| Compound | Space group | Theory | Remark | Formation energy [eV atom⁻¹] | experiment |
|---|---|---|---|---|---|
| InBAl2N4 | P-42m | RPBE | - | -0.5 | - |
| Bi6S2Se3Te4 | Cm | DFT (LDA) | doubtful: it includes the strain energy of another functional's geometry | -0.3 | - |
| CoNiF6 | P42nm | PBE+U | - | -2.0 | - |
| K5AgSe3 | P-62m | MS2 | doubtful: it includes the strain energy of another functional's geometry | -0.9 | - |
| Hg₄S₂SeTe | No. 160 | DFT (PBE) | - | -0.1 | - |
| Cr₃ZnN | No. 221 | PET-OMat-S (machine-learned potential) | - | -0.2 | - |
| zinc-blende aluminum monophosphide | No. 216 | PBE+D3(BJ) | - | -0.6 | formation enthalpy -160 kJ/mol, or -0.85 eV/atom (298 K, thermochemical tables) |
| Li2ZnNb2O7 | I4/mmm | DFT (PBE) | - | -2.1 | - |
| MgIn₂SnO₆ | No. 187 | DFT (r2SCAN) | doubtful: it includes the strain energy of another functional's geometry | -1.9 | - |
| HfSiCSn | No. 156 | PET-MAD-S 1.6 (machine-learned potential) | - | 0.6 | - |
| WSnS2Te2 | P-6m2 | rev-vdW-DF2 | - | -0.2 | - |
| LaLuNb2O8 | I-4 | DFT (PBE) | - | -3.1 | - |
| PbGe11 | P3m1 | DFT (PBE) | - | 0.1 | - |
| Co₄IrSi₁₀ | No. 12 | RPBE | doubtful: it includes the strain energy of another functional's geometry | -0.4 | - |
| zirconium orthogermanate | No. 65 | DFT (LDA) | doubtful: it includes the strain energy of another functional's geometry | -2.8 | - |
| Co₂CuAl | No. 123 | revTPSS | doubtful: it includes the strain energy of another functional's geometry | -0.1 | - |
| La₂Hg | No. 194 | DFT (PBEsol) | - | -0.3 | - |
| ReSeTe | No. 187 | PBE+D3(BJ) | - | 0.1 | - |
| Re₂S₃Se | No. 156 | rVV10 | - | -0.3 | - |
| GeCdZn4O6 | Cm | SevenNet-l3i5 (machine-learned potential) | - | -1.2 | - |
| ZrTi3Si8 | Amm2 | SevenNet-l3i5 (machine-learned potential) | - | -0.6 | - |
| Er₃PrFe₁₄Si₆ | No. 191 | DFT (PBE) | - | -0.4 | - |
| Sn₄SSeTe₂ | No. 25 | PET-OMat-S (machine-learned potential) | - | -0.3 | - |
| AlBa₂NbO₆ | No. 123 | MACE-MPA-0 (machine-learned potential) | - | -3.0 | - |
| La2YTi3O9 | P-3m1 | DFT (PBE) | - | -3.1 | - |
| In₃Ga₂P₃As₂ | No. 44 | DFT (r2SCAN) | doubtful: it includes the strain energy of another functional's geometry | -0.4 | - |
| cubic perovskite cesium trifluorozincate | - | PET-MAD-S 1.6 (machine-learned potential) | - | -2.8 | - |
| CrZrCN | No. 160 | DFT (PBEsol) | not the ground state | -0.8 | - |
| niobium monoarsenide | No. 225 | DFT (LDA) | doubtful: the pseudopotential, basis or grid may have caused an error | -0.3 | - |
| Hg₃Zn₃SeTe₅ | No. 156 | PET-OMat-S (machine-learned potential) | - | -0.3 | - |
| In4GaPAs4 | I4mm | rSCAN | doubtful: it includes the strain energy of another functional's geometry | -0.1 | - |
| Sc3Al2N5 | I4/mmm | DFT (PBE) | doubtful: it includes the strain energy of another functional's geometry | -1.6 | - |